Task: estimate the DFT (r2SCAN) result for Ti$_{3}$Mo$_{2}$Pt (space group #123).
Answer: volume 16 Å³ per atom

Task: estimate the r2SCAN+U result for CeZrMoO$_{6}$ (space group #102).
Answer: volume 13 Å³ per atom

Task: estimate the r2SCAN+rVV10 result for CsRb$_{2}$Ca$_{2}$Cl$_{7}$ (space group #139).
Answer: volume 32 Å³ per atom

Task: estimate the DFT (r2SCAN) result for KNb$_{8}$O$_{14}$ (space group #55).
Answer: volume 12 Å³ per atom

Task: estimate the DFT (r2SCAN) result for ordered Mg$_{2}$RhSn$_{0.5}$Si$_{0.5}$ (space group #187).
Answer: volume 18 Å³ per atom

Q: What does r2SCAN+rVV10 give for Hg2PaBr5 (space group I4/mmm)?
A: The volume is 37 Å³ per atom.

Q: What does DFT (r2SCAN) give for EuTiO$_{3}$Br (space group #12)?
A: The volume is 16 Å³ per atom.

Q: What does DFT (r2SCAN) give for ordered Ga$_{0.1875}$Al$_{0.8125}$ (space group #38)?
A: The volume is 16 Å³ per atom.

Q: What does DFT (r2SCAN) give for CsHoW$_{2}$O$_{8}$ (space group #164)?
A: The volume is 21 Å³ per atom.

Task: estimate the DFT (r2SCAN) result for Hf$_{2}$TiP$_{2}$ (space group #127).
Answer: volume 16 Å³ per atom

Q: What does r2SCAN+rVV10 give for ordered CsI$_{0.25}$Cl$_{0.75}$ (space group #65)?
A: The volume is 45 Å³ per atom.

Q: What does r2SCAN+rVV10 give for C$_{18}$H$_{10}$O$_{3}$S$_{3}$ (space group #2)?
A: The volume is 11 Å³ per atom.

Task: estimate the DFT (r2SCAN) result for Ca$_{4}$PS$_{2}$Cl (space group #139).
Answer: volume 24 Å³ per atom

Q: What does DFT (r2SCAN) give for ordered Mg$_{0.5}$Zn$_{0.5}$Pt$_{3}$ (space group #123)?
A: The volume is 15 Å³ per atom.

Task: estimate the r2SCAN+U result for Ac$_{3}$Ga$_{2}$CrO$_{9}$ (space group #164).
Answer: volume 12 Å³ per atom

Task: estimate the r2SCAN+U+rVV10 result for VO(SO$_{4}$)·6H$_{2}$O (space group #2).
Answer: volume 9 Å³ per atom

Q: What does DFT (r2SCAN) give for Pt$_{3}$Cu$_{4}$Au (space group #139)?
A: The volume is 14 Å³ per atom.

Q: What does DFT (r2SCAN) give for Nb4Pt (space group C2/m)?
A: The volume is 17 Å³ per atom.

Q: What does DFT (r2SCAN) give for Cu$_{3}$Ag$_{2}$ (space group #129)?
A: The volume is 14 Å³ per atom.

Experimentally, RbCu2VS4 (Ama2) has a volume of 22.71 Å³/atom (293 K, diffraction).
Q: What does DFT (r2SCAN) give for RbCu$_{2}$VS$_{4}$ (space group #40)?
A: The volume is 23 Å³ per atom.

Task: estimate the r2SCAN+rVV10 result for tetragonal Br5 Cl1 Rb2 Th1 (space group I4mm).
Answer: volume 36 Å³ per atom

Task: estimate the DFT (r2SCAN) result for tetragonal Cl1 Eu1 O4 Sb2 (space group P4/mmm).
Answer: volume 16 Å³ per atom

Q: What does DFT (r2SCAN) give for Tb$_{2}$Ni$_{3}$B$_{6}$ (space group #65)?
A: The volume is 11 Å³ per atom.

Q: What does DFT (r2SCAN) give for LiRa$_{2}$RuO$_{6}$ (space group #225)?
A: The volume is 14 Å³ per atom.

Q: What does r2SCAN+rVV10 give for Sr2EuAsCl3 (space group P4/mmm)?
A: The volume is 31 Å³ per atom.

Task: estimate the DFT (r2SCAN) result for Sc$_{3}$AlGe$_{2}$ (space group #71).
Answer: volume 19 Å³ per atom

Q: What does DFT (r2SCAN) give for Ba$_{2}$Au$_{5}$Ga (space group #107)?
A: The volume is 27 Å³ per atom.

Q: What does DFT (r2SCAN) give for Rb$_{2}$Zn(CO$_{3}$)$_{2}$ (space group #12)?
A: The volume is 15 Å³ per atom.

Q: What does r2SCAN+rVV10 give for Au$_{3}$VTe$_{4}$ (space group #215)?
A: The volume is 29 Å³ per atom.

Task: estimate the DFT (r2SCAN) result for RuPt$_{8}$ (space group #139).
Answer: volume 15 Å³ per atom

Q: What does DFT (r2SCAN) give for Ba$_{5}$Ag$_{2}$Zn$_{5}$ (space group #12)?
A: The volume is 33 Å³ per atom.

Q: What does r2SCAN+rVV10 give for C$_{10}$H$_{6}$Cl$_{6}$N$_{2}$Zn (space group #117)?
A: The volume is 13 Å³ per atom.